When Ca2Al2Se5 (P-3m1) (+1.5% biaxial strain in the (0001) plane) is calculated with HSE06+D3, the theoretical smallest direct gap is 1.588 eV, the energy relative to the unstrained cell is 3.519 meV/atom and the mean in-plane stress, positive in tension is 1.429 GPa.
In the lab, CdHgC4N4S4 (I-4) shows a band gap of 3.27 eV. We ran r²SCAN on tetragonal CdHgC4N4S4 (I-4, no. 82) and found that its theoretical smallest direct gap is 2.920 eV.
When tetragonal Ti6Zn2Al3In (I4mm, no. 107) is calculated with HSE12s, the volume is 16.3 Å³/atom.
When CsIF6 (R-3) is calculated with LDA, the mean electronic relative permittivity is 2.419, the long-wavelength refractive index (mean over directions) is 1.555, the birefringence (extraordinary less ordinary index) is 0.022 and the lowest optical phonon at the zone centre (negative if imaginary) is 79.33 cm⁻¹.
When trigonal GaGeP (P3m1, no. 156) is calculated with r²SCAN, the lowest optical phonon at the zone centre (negative if imaginary) is 66.70 cm⁻¹.
We ran rVV10 on LiSr2AgO4 (P4/mmm) and found that its theoretical smallest direct gap is 0.612 eV.
We ran HSE06 on CaLa2Se3 (P-3m1) and found that its elastic constant C33 is 94.93 GPa, its elastic constant C44 is 49.94 GPa, its Poisson's ratio (Hill average) is 0.269, its longitudinal speed of sound in a polycrystal is 4.424 km/s, its transverse speed of sound in a polycrystal is 2.489 km/s and its elastic Debye temperature is 272.8 K.
We ran GGA-PBEsol on orthorhombic Al3GaInN5 (Imm2, no. 44) (lattice parameters set to Sc3GaInN5 values) (remark: without LO-TO splitting) and found that its highest zone-center phonon frequency is 609 cm-1.
We ran LDA on Ti2ZnN MAX phase (+1.2% [1-100] uniaxial strain) and found that its density of states within about 0.2 eV of the Fermi level is 0.548 states/eV per atom.
We ran GGA-PBEsol on orthorhombic Zr2TiGeO8 (C222, no. 21) and found that its lowest optical phonon at the zone centre (negative if imaginary) is 84.97 cm⁻¹, its mean lattice thermal conductivity at 300 K is 5.141 W/(m K) and its mean lattice thermal conductivity at 300 K with a single isotope of each element is 5.157 W/(m K).
When tetragonal Ag2HgGeTe4 (I-42m, no. 121) (ε_biax = +0.5% in the (100) plane) is calculated with optPBE-vdW, the energy relative to the unstrained cell is 0.156 meV/atom and the mean in-plane stress, positive in tension is 0.166 GPa.
When tetragonal Ba2Ag2SeTeBr2 (P4mm, no. 99) is calculated with HISS+SOC, the elastic Debye temperature is 160.9 K.